First-principles data

At the GGA-PBEsol level, Mn₂IrBa₃O₉ in R3m, No. 160 (-4.5% biaxial strain in the (0001) plane) shows a largest spin moment on one atom of 2.150 μB, an energy relative to the unstrained cell of 48.36 meV/atom and a mean in-plane stress, positive in tension of -14.22 GPa.
At the PBE+U level, AlCuEu in Amm2, No. 38 shows a largest spin moment on one atom of 6.770 μB.
At the GGA-PBE level, Ga₂Pd₄Cr₄Si₅ in I4/mmm, No. 139 shows a largest spin moment on one atom of 2.630 μB.
At the r²SCAN level, FeTlCs₂F₆ in Fm-3m, No. 225 shows a largest spin moment on one atom of 4.254 μB.
At the PW91 level, NiCoMn₂Sb₂ in R3m, No. 160 shows a largest spin moment on one atom of 3.730 μB.
According to LDA, nickel phosphorus trisulfide in C2/m, No. 12 (+1% biaxial strain in the (001) plane) has a largest spin moment on one atom of 0.995 μB. In the lab, unstrained NiPS3 (monoclinic layered honeycomb, C2/m) shows an ordered moment of 1.05 μB (for Ni, quoted from earlier experiment).
At the GGA-PBEsol level, Hf2VTiO8 in C222 shows a largest spin moment on one atom of 0.750 μB.
According to r²SCAN, FeMnBa₂F₈ in P2₁/m, No. 11 has a largest spin moment on one atom of 4.590 μB.